Computed values

orthorhombic Ca3PCl3 (Cmmm) by r2SCAN+SOC → atomic volume 26.2 Å3/atom [experiment: Ca3PCl3 (Pm-3m): volume 26.22 Å³/atom (diffraction)]
Pb4SSe2Te (R3m), at 6 GPa by PBE0 → atomic volume 27.1 Å3/atom